{"formula": "RhCuAl4", "sg": "P4/mmm", "xc": "PET-OMat-S (machine-learned potential)", "formation energy [eV/atom]": -0.36}
{"formula": "Sr2HfMnO6", "sg": "P4/mmm", "case": "-2% [001] uniaxial strain", "xc": "GGA-PBE", "remark": "not the ground state", "lattice constant a [Å]": 4.054, "lattice constant c [Å]": 7.733, "density [g/cm³]": 6.593, "mean distance to the nearest neighbour [Å]": 2.103, "shortest distance from Hf to its first shell of neighbours [Å]": 2.027, "longest distance from Hf to its first shell of neighbours [Å]": 2.043}
{"formula": "Zn6S3SeTe2", "sg": "P3m1", "xc": "GGA-PBEsol", "volume [Å³/atom]": 22.5}
{"formula": "HfSn2SSe5", "case": "atomically thin sheet, uniaxial Δa/a_0 = +1% at fixed transverse dimensions, with a the shortest lattice vector", "xc": "HSE06@PBE", "calculated band gap [eV]": 1.07}
{"formula": "Ba2LaPaO6", "sg": "Fm-3m", "xc": "GGA-PBEsol", "hole mass (harmonic mean over directions) [m_e]": 0.806}
{"formula": "InGaAlP3", "sg": "Cm", "case": "under an applied pressure of 2 GPa", "xc": "PBEsol+D3(BJ)", "volume [Å³/atom]": 21.2}
{"formula": "Pb2FeBiO6", "sg": "Fm-3m", "case": "under an applied pressure of 5 GPa", "xc": "GGA-PBEsol", "remark": "not the ground state", "volume [Å³/atom]": 13.0}
{"formula": "BiSbTe3", "case": "atomically thin sheet", "xc": "r²SCAN", "ionization potential [eV]": 5.37}
{"formula": "SnGeS2", "sg": "Cm", "xc": "LDA", "remark": "without LO-TO splitting", "highest zone-center phonon [cm-1]": 239}
{"formula": "InP3", "sg": "R-3m", "xc": "GGA-PBE", "volume [Å³/atom]": 20.8, "expt.": "volume 19.79 Å³/atom (diffraction)"}
{"formula": "LuPrSn6", "sg": "P4/mmm", "case": "(001) in-plane biaxial strain of +1.6%, no out-of-plane cell relaxation", "xc": "r²SCAN", "magnetic moment [μB/atom]": 0.32}
{"formula": "Co9PtNi2", "sg": "P4/mmm", "case": "+3% biaxial strain in the (001) plane", "xc": "PET-OMat-S (machine-learned potential)", "volume [Å³/atom]": 11.5}
{"formula": "multilayer Ti3C2 MXene", "case": "under an applied pressure of 2 GPa", "xc": "GGA-PBEsol", "remark": "doubtful", "density of states within about 0.2 eV of the Fermi level [states/eV per atom]": 0.279}
{"formula": "Mn2AlB2 MAB phase", "sg": "Cmmm", "case": "+0.5% uniaxial strain along [100]", "xc": "GGA-PBE", "magnetic moment [μB/atom]": 0.15}
{"formula": "Zr2SnGeO8", "sg": "Cmm2", "xc": "HSE06", "calculated band gap [eV]": 4.28}
{"formula": "Ti3Mo3Si5", "sg": "Cm", "xc": "rSCAN", "density of states within about 0.4 eV of the Fermi level [states/eV per atom]": 0.605}
{"formula": "Pt3Zn3AlSn", "sg": "Amm2", "xc": "PET-OMAD-S (machine-learned potential)", "volume [Å³/atom]": 15.2}
{"formula": "YSc2N3", "sg": "Immm", "case": "+1% uniaxial strain along [100], other dimensions held", "xc": "SevenNet-l3i5 (machine-learned potential)", "remark": "without LO-TO splitting", "highest zone-center phonon [cm-1]": 546}
{"formula": "Ca3GeS", "sg": "Imma", "xc": "MACE-MPA-0 (machine-learned potential)", "formation energy [eV/atom]": -1.07}
{"formula": "yttrium hafnate pyrochlore", "case": "-1% [110] uniaxial strain", "xc": "GGA-PBE", "energy relative to the unstrained cell [meV/atom]": 1.063, "uniaxial stress, positive in tension [GPa]": -2.428}
{"formula": "GeSi7", "sg": "R3m", "case": "-2.25% biaxial strain in the (0001) plane", "xc": "GFN1-xTB (tight binding)", "energy relative to the unstrained cell [meV/atom]": 13.09, "mean in-plane stress, positive in tension [GPa]": -4.329}
{"formula": "ScTeCl", "case": "atomically thin sheet", "xc": "LDA", "electron affinity [eV]": 5.15}
{"formula": "Pt3Ga2Sb2", "sg": "C2/m", "xc": "LDA", "remark": "doubtful: it includes the strain energy of another functional's geometry", "formation energy [eV/atom]": -0.47}
{"formula": "PdCuAuSn", "sg": "Pmm2", "xc": "PET-OMat-S (machine-learned potential)", "formation energy [eV/atom]": -0.21}